Al4CuCo3 (#123) | optPBE-vdW | average DOS within approximately ±0.2 eV of the Fermi level: 0.419 states/eV per atom
ordered K0.5Na0.5NbO3 (#6), biaxially strained by -2.25% in the (001) plane, cell otherwise fixed | SevenNet-0 (machine-learned potential) (remark: doubtful) | strain energy: 12.45 meV/atom | mean in-plane stress σ∥ (positive = tensile): -6.935 GPa
InFe2Nb (#225), biaxially strained by +2% in the (110) plane, cell otherwise fixed | PBEsol | average DOS within approximately ±0.2 eV of the Fermi level: 0.359 states/eV per atom | average vF: 1.611 10⁵ m/s | strain energy: 16.12 meV/atom | mean in-plane stress σ∥ (positive = tensile): 8.815 GPa
PtSiS (Pca21) | SevenNet-0+D3(BJ) (machine-learned potential) | lowest zone-center optical phonon frequency (negative if imaginary): 70.68 cm⁻¹
Zn2SrAs2 (#164) | revTPSS | volume per atom: 22 Å^3/atom
Sb2AlAs3 (#164) | PBEsol | average DOS within approximately ±0.2 eV of the Fermi level: 0.382 states/eV per atom | polycrystalline shear modulus in the Voigt-Reuss-Hill approximation: 33.83 GPa | Hill-averaged Young's modulus: 88.85 GPa | single-crystal elastic constant C11: 117.8 GPa | single-crystal elastic constant C12: 49.35 GPa | single-crystal elastic constant C13: 69.31 GPa
CdAg2GeCl6 (#146), in the Ag2PbGeCl6 lattice | r2SCAN | mean NN distance: 2.574 Å | average Cd-site bond length (6 nearest neighbors): 2.727 Å
HfSc2O5 (#15) | r2SCAN | average Sc-site bond length (6 nearest neighbors): 2.142 Å
chalcopyrite MgSiP2 | vdW-DF-cx | theoretical band gap Eg: 1.2 eV [measured: band gap 2.34 eV (chalcopyrite, UV-vis-NIR transmittance)]
Pb5S4Te (R-3m), -2% biaxial strain in the (11-20) plane | PET-OMat-S (machine-learned potential) | volume per atom: 28 Å^3/atom
CoNb2 (#139) | PET-OMat-S (machine-learned potential) | volume per atom: 16 Å^3/atom
Ni3MgS4 (#215) | PBEsol (remark: without LO-TO splitting) | ω_max(Γ): 459 cm⁻¹
Sn2InAg (#123) | HISS (remark: without LO-TO splitting) | ω_max(Γ): 106 cm⁻¹
YInAl2N4 (I-4) | DD-r2SCANH | theoretical smallest direct gap: 3.723 eV
Sn2Cu2NiAg3 (#38) | HISS | volume per atom: 16 Å^3/atom
Pd2La2O5 (#84), [001], [110] shear strain component = +4.5% | PBEsol | strain energy: 4.452 meV/atom | τ: 2.299 GPa
CuAgHf (#107) | BEEF-vdW | enthalpy of formation: 0.0 eV/atom
CaPt4Ag (F-43m) | PET-MAD-S 1.6 (machine-learned potential) | polycrystalline shear modulus in the Voigt-Reuss-Hill approximation: 75.94 GPa | Hill-averaged Young's modulus: 194.6 GPa | single-crystal elastic constant C11: 225.2 GPa | single-crystal elastic constant C12: 109.5 GPa | single-crystal elastic constant C44: 91.10 GPa | Voigt-Reuss-Hill Poisson ratio ν_VRH: 0.281
VZr2HfN2 (#38) | PBEsol+DMFT | largest local d moment surviving at long times in the paramagnet: 0.377 μ_B | largest instantaneous d-electron local moment: 1.879 μ_B | quasiparticle mass renormalisation: 1.226
V2Ni5Pd (I4/mmm) | r2SCAN | volume per atom: 12 Å^3/atom
Cu2ZnSnS4 (I-4), +3% uniaxial strain along [001], other dimensions held | r2SCAN (remark: without LO-TO splitting) | ω_max(Γ): 331 cm⁻¹ [measured: unstrained Cu2ZnSnS4 (I-4): highest zone-centre phonon 352 cm⁻¹ (single crystal, polarised Raman scattering)]
Rb2SeCl4I2 (#139) | r2SCAN | mean clamped-ion dielectric constant: 4.222 | orientationally averaged refractive index in the long-wavelength limit: 2.055
Fe3Mn (#221) | revTPSS | enthalpy of formation: 0.3 eV/atom
Rb2H2SSe (Pm) | PBEsol | enthalpy of formation: -0.7 eV/atom
ZnPtBa (#194), +1% axial strain in the [11-20] direction | r2SCAN | avg. transverse strain εT: -0.407 %
ordered Fe3Al0.5Ga0.5Ge2 (#71) | LDA | average DOS within approximately ±0.4 eV of the Fermi level: 0.725 states/eV per atom | spin polarization near EF: -52.60 % | highest spin magnetic moment among all atomic sites: 1.532 μ_B
HfPdPb (F-43m) | PBEsol | volume per atom: 21 Å^3/atom
ordered Si0.5Ge0.125Sn0.375 (#35), biaxially strained by +4.5% in the (001) plane, cell otherwise fixed | PET-MAD-S 1.6 (machine-learned potential) | strain energy: 42.06 meV/atom | mean in-plane stress σ∥ (positive = tensile): 5.338 GPa
KRb3Ag4Se4 (I4mm), +3.6% shear strain between [001] and [110] | PBEsol (remark: without LO-TO splitting) | ω_max(Γ): 145 cm⁻¹
ZnPt2Si2 (C2/m) | PBEsol | volume per atom: 16 Å^3/atom
Ru2Sc3Si (#123), in the Sc3Ru2Ga lattice | HSE06 | theoretical band gap Eg: 0.0 eV
ZnCd2C3N6 (C2/m), +2% biaxial strain in the (010) plane | r2SCAN | a-axis length: 6.086 Å | b lattice parameter: 10.14 Å | length of lattice vector c: 5.277 Å | ρ_calc: 4.531 g/cm3 | mean NN distance: 1.500 Å | shortest Cd–neighbor distance in the first coordination shell: 2.365 Å